Calculated properties

| Crystal | Space group | System | Method | Calculated band gap [eV] | experimental value |
|---|---|---|---|---|---|
| tetragonal CuGa3P2Te2 | P-4m2 | - | DD-r2SCANH with spin-orbit coupling | 0.92 | - |
| orthorhombic SrZn2O3 | Cmc21 | - | r2SCAN | 2.12 | - |
| La2Sn2O7 | P21/c | - | r2SCAN | 3.26 | La2Sn2O7 (pyrochlore, Fd-3m): band gap 4.5 eV |
| BaY2F8 | C2/m | - | evGW0 | 12.09 | - |
| 1T'-TaTe2 | C2/m | - | r2SCAN+rVV10 | 0.00 | band gap 0 eV (metallic, no gap) |
| monoclinic Ti6N5 | C2/m | - | r2SCAN | 0.00 | - |
| LiNb2O5 | Cmcm | - | r2SCAN | 0.00 | - |
| monoclinic Sn(SeO3)2 | P21/c | start: r²SCAN | GW (G₀W₀@r2SCAN) | 6.05 | - |